Calculated properties

- monoclinic C3H6NSb (space group C2/c), at 2 GPa: rVV10 average volume per atom 10.5 Å^3/atom; vs expt.: C3H6NSb (C2/c) at ambient pressure: volume = 12.48 Å³/atom (173 K, diffraction)
- tetragonal barium titanium oxide, +3.6% shear strain between [100] and [001]: MN15 calculated direct band gap 5.647 eV, median optical transition energy E_med 10.77 eV; vs expt.: unstrained BaTiO3 (tetragonal, P4mm): smallest direct gap = 3.13 eV (single crystal, 298 K, from k^2 extrapolation, optical absorption edge)
- tetragonal CuPt4Ni4 (space group I4/mmm): GGA-PBEsol average volume per atom 12.8 Å^3/atom
- orthorhombic VMo3S8 (space group Pmm2): rVV10 average volume per atom 18.3 Å^3/atom